Compound	Symmetry	Theory	Calculated VBM–CBM gap [eV]	experiment
LaPtH5	Amm2	DFT-r2SCAN	1.41	-
ZnBe₂Se₃	Cmc2₁, no. 36	DFT-HSE06	3.95	-
NaNb₂O₄	Pnnm, no. 58	DFT-r2SCAN	0.00	-
LiMg₂AlO₄	Cmmm, no. 65	DFT-r2SCAN	6.42	-
TlSnF7	R3	DFT-HSE06	3.58	-
CsCuS	P6₃/mmc, no. 194	DFT-HSE06	1.33	-
BaSO4	I4/mmm	DFT-HSE06	5.45	-
Fe₃CoIr₂Si₂	P4̄m2, no. 115	DFT-r2SCAN	0.00	-
Ti₂O₃F	Amm2, no. 38	DFT-r2SCAN	0.00	-
Cr₂GeO₄F₂	P4₂/mnm, no. 136	DFT-PBE	1.18	-
Na₂LuBiS₄	R3̄m, no. 166	HSE06 with spin-orbit coupling	1.72	-
vacancy-ordered double perovskite cesium titanium bromide	-	DFT-r2SCAN	1.85	optical gap = 1.88 eV (powder, indirect optical onset)